Formula & Symmetry & Case & Functional & Remark & Result & lab value \\
\hline
(10$\bar{1}$0) Pb$_{6}$STe$_{5}$ surface & P$\bar{3}$m1 & 7.8 Å thick & DFT (PBEsol) & - & computed direct band gap 0.505 eV & - \\
AgBiSTe & P4/nmm & - & DFT (PBEsol) & - & average volume per atom 24.4 Å^3/atom & - \\
ordered Mg$_{0.25}$Cd$_{0.5}$Zn$_{0.25}$Te & P1 & Ag$_\text{Mg}$ defect, 1 of 4 replaced & r2SCAN meta-GGA & - & energy of substitution 2.52 eV & - \\
(110) HfFePtAl surface & F$\bar{4}$3m & 8.7 Å thick & r2SCAN meta-GGA & - & vacuum work function 4.46 eV & - \\
stannite Cu2ZnSiTe4 & I-42m & Ti substituting for Zn, 1 in 5 & DFT (PBEsol) & doubtful: the moment doesn't fit the electron count, so bands are partly filled on this k-mesh & net spin magnetization integrated over the cell 1.249 μB; maximum atom-resolved spin moment 1.057 μB & - \\
LiSrBi & Pnma & neutral Bi$_\text{i}$ defect, calculated in a cell of 24 atoms & HSE06 hybrid DFT & - & computed energy gap between occupied and unoccupied states 0.000 eV & - \\
(010) sodium nickelate surface & P2$_{1}$/c & 4.5 Å thick & PBEsol+U+SOC & - & magnetic moment per atom 0.25 μ_B/atom & - \\
strontium peroxide & Pnma & - & r2SCAN meta-GGA & - & average volume per atom 17.4 Å^3/atom & SrO2 (I4/mmm): volume 13.76 Å³/atom (diffraction) \\
Rh$_{2}$CoSn & I4/mmm & - & PBEsol+SOC & - & magnetic moment per atom 0.55 μ_B/atom & saturation moment per atom 0.61 μB \\
Sb3Se4 & R-3m & sheet, 1 layer & PET-OMat-S (machine-learned potential) & doubtful: it includes the strain energy of another functional's geometry & ΔE$_{f}$ -0.19 eV/atom & - \\
HfV$_{2}$SnS$_{8}$ & Pm & two-dimensional (2D) nanosheet, 1-layer slab & r2SCAN+D3(BJ) & - & magnetic moment per atom 0.17 μ_B/atom & - \\
ZrNiCuAl & F$\bar{4}$3m & Fe$_\text{Cu}$ defect, 1 of 8 replaced & HSE06 hybrid DFT & doubtful & net spin magnetization integrated over the cell 4.534 μB; maximum atom-resolved spin moment 2.645 μB & - \\